Calculated properties

compound	symmetry	case	theory	remark	result	experimental value
orthorhombic gadolinium scandium oxide	-	-	BLYP	of the electrons alone, at long wavelengths	refractive index (RI) 2.21; Δn 0.0600	GdScO3 (Pnma): refractive index 2.17 (film, ellipsometry at 400 nm)
corundum-type Mg4Nb2O9	-	-	revPBE	of the electrons alone, at long wavelengths	refractive index (RI) 2.00; Δn 0.0166	-
monoclinic BaTe4O9	C2/c, #15	-	RPBE	of the electrons alone, at long wavelengths	refractive index (RI) 1.99; Δn 0.260	-
hexagonal lithium iodate	-	-	HSE06+D3	of the electrons alone, at long wavelengths	refractive index (RI) 1.85; Δn 0.129	refractive index 1.883 (hexagonal, at 633 nm), size of the birefringence 0.15 (α, single crystal, approximate, no - ne)
zinc aluminate spinel	Fd-3m, #227	-	HSEsol	of the electrons alone, at long wavelengths	refractive index (RI) 1.77; Δn 0.000	refractive index 1.8 (gahnite, at 589 nm, approximate value)
SmAlO3	Pnma	on the r2SCAN+rVV10 structure	r²SCAN	of the electrons alone, at long wavelengths	refractive index (RI) 2.02; Δn 0.0414	-
scheelite-type lead tungsten oxide	I4_1/a, #88	-	r2SCAN+D3	D3 may have made this false; of the electrons alone, at long wavelengths	refractive index (RI) 2.15; Δn 0.0642	refractive index 2.3 (single crystal), size of the birefringence 0.08 (stolzite, at 589 nm)
Sr2AlNbO6	Fm-3m	-	r²SCAN	of the electrons alone, at long wavelengths	refractive index (RI) 2.05	-